First-principles data

## tetragonal FeTe [P4/nmm], sheet, 3 layers
PBE+D3(BJ) results
vacuum work function: 4.31 eV
measured: FeTe (P4/nmm): work function 4.43 eV (film, 10 layers, (001) face, UPS)

## Cs2ZrF6(10-10) [No. 164], 21.4 Å thick film
HSE06@PBE results
IP: 9.05 eV

## SrCaPt2Cd(010) [No. 44], 8.8 Å thick film
DFT-PBEsol results
vacuum work function: 3.30 eV

## CdI2-type TiTe2, isolated sheet, 4 layers thick
vdW-DF-C09 results
density of states within about 0.2 eV of the Fermi energy: 0.471 states/eV per atom

## Sr3Ge2As4 [No. 14], S substitutional on As (site 2 of 4), substituted fraction x = 1/16
PET-MAD-S 1.6 (machine-learned potential) results
substitutional energy: -1.25 eV

## anatase-type ZrO2(110) [No. 141], 7.1 Å thick film
HSE06@PBE results
IP: 7.12 eV

## PdSe2 [Pa-3]
DFT-PBEsol results
volume: 19.4 Å^3/atom
measured: PdSe2 (Pbca): volume 21.20 Å³/atom (diffraction)

## CrAsBr [No. 156]
rev-vdW-DF2 results
length of lattice vector a: 3.635 angstrom
unit-cell edge length c: 5.713 angstrom
ρ: 5.255 g/cm³
mean nearest-neighbor separation: 2.480 angstrom
average layer-to-layer distance: 5.713 angstrom

## AgAl5 [C2/m]
DFT (r2SCAN) results
density of states within about 0.4 eV of the Fermi energy: 0.332 states/eV per atom

## Mg2CdZn3O6 [No. 146]
DFT-PBEsol results
bulk elastic modulus: 126 GPa

## MgZn3O4 [I-42m], In substituting for Zn (site 2 of 2), 1 in 12
DFT (r2SCAN) results
remark: doubtful: it includes the strain energy of another functional's geometry
substitutional energy: 1.17 eV

## thortveitite-type In2Ge2O7(110), 5.2 Å thick film
DFT (LDA) results
remark: doubtful: it includes the strain energy of another functional's geometry
surface formation energy: 1.25 J/m2

## Ti2TaNbRu4 [No. 123], Hf substitutional on Ti (site 1 of 2), Hf doping level: 25%
DFT (r2SCAN) results
remark: doubtful
density of states within about 0.4 eV of the Fermi energy: 0.766 states/eV per atom

## MoO2Br2, Cl substituting for O (site 2 of 2) in a sheet, 12.5% Cl
DFT-PBE results
height difference Δz between the highest and lowest atoms: 4.908 angstrom
average nearest-neighbor distance at the doped site: 2.501 angstrom
relative change in area per atom: 3.135 %

## SnSiC2 [No. 156]
PBE+D3(BJ) results
hole effective mass mh* harmonically averaged over directions: 0.447 m₀

## Pt2Ni6GeSi3 [No. 6], neutral Ni vacancy (site 1 of 6), 24-site supercell
DFT-PBEsol results
mean radial shift ⟨Δr⟩ of the defect's first neighbours (negative if inward): -0.030 angstrom
largest atomic shift in the host crystal: 0.114 angstrom

## CrPCl [No. 156], isolated sheet, 4 layers thick
rev-vdW-DF2 results
magnetic moment: 0.67 μ_B/atom

## Be2Cd3S4Te [I-4m2], (100) surface, 7.7 Å film
r2SCAN+D3(BJ) results
remark: doubtful: it includes the strain energy of another functional's geometry
surface formation energy: 0.44 J/m2

## gamma-Ba4Ta2O9 [No. 176], Mo substitutional on Ta, substituted fraction x = 1/4
DFT-PBE results
total spin magnetic moment of the cell: 1 μ_B
largest local spin magnetic moment μ_spin: 0.865 μ_B

## ScInN2 [No. 166], Ge substitutional on N, +1.2% equibiaxial strain in (0001) ∥ cubic {111}, replacing 1 in every 14
DFT-PBEsol results
length of lattice vector a: 3.291 angstrom
unit-cell edge length c: 15.89 angstrom
avg. dopant–NN distance (6 neighbors): 2.517 angstrom
relative change in mean atomic volume: 2.791 %

## TaMo [Cmmm]
MACE-MPA-0 (machine-learned potential) results
volume: 16.8 Å^3/atom

## Mg2CdZnO4 [P4mm], (110) surface, 4.4 Å film
HSE06@PBE results
E_vac − E_CBM: 3.55 eV

## GaAlSb2 [No. 115], Pb substitutional on Ga, substituted fraction x = 1/8
DFT-PBE results
substitutional energy: 1.10 eV

## NiCu2Al [No. 10], biaxially strained by +3.6% in the ordered crystal's own (010) plane
DFT-PBEsol results
length of lattice vector a: 4.321 angstrom
lattice constant b: 2.608 angstrom
unit-cell edge length c: 4.450 angstrom